Computed values

| Formula | Space group | Case | measured | Functional | Remark | Result |
|---|---|---|---|---|---|---|
| β-Si3N4 | P63/m, #176 | -1.5% biaxial strain in the (10-10) plane | - | PBEsol | - | hole effective mass (harmonic mean over directions) 1.034 m0; total energy per atom referenced to zero strain 7.242 meV/atom; average in-plane stress (σxx + σyy)/2 (tensile > 0) -7.352 GPa |
| orthorhombic In2BiBr | Imm2, #44 | - | - | r2SCAN+D3(BJ)-ATM+SOC | doubtful: it includes the strain energy of another functional's geometry | heat of formation -0.39 eV/atom |
| orthorhombic AsNbO4 | Pna21, #33 | +1.6% uniaxial strain along [001] | - | PBE | - | calculated minimum direct band gap 2.882 eV |
| tetragonal CoCuAl2 | P4/mmm, #123 | - | - | PBE | without LO-TO splitting | highest phonon wavenumber at q = 0 (without LO–TO splitting) 352 cm^-1 |
| monoclinic Ta2Nb2Si3Ge | Pm, #6 | +1.5% biaxial strain in the (001) plane | - | PBEsol | - | mean atomic volume 16.1 Å³/atom |
| monoclinic Sn3Ge5Se7Te | Pm, #6 | - | - | HSE06@PBE | - | calculated band gap 1.00 eV |
| Ruddlesden–Popper Li2SrNb2O7 | Cmcm, #63 | -0.5% uniaxial strain along [010] | Li2SrNb2O7 (Cmcm): a = 18.007, b = 5.598, c = 5.592 Å (diffraction, on the paper's own axes) | PBEsol | - | lattice constant a 17.99 Å; unit-cell parameter b 5.557 Å; length of lattice vector c 5.580 Å; density 4.754 g cm⁻³; average nearest-neighbor distance 1.999 Å; shortest Nb nearest-neighbour distance 1.860 Å |
| rhombohedral PdCo3 | R-3m, #166 | - | - | r²SCAN | doubtful: it includes the strain energy of another functional's geometry | heat of formation 0.07 eV/atom |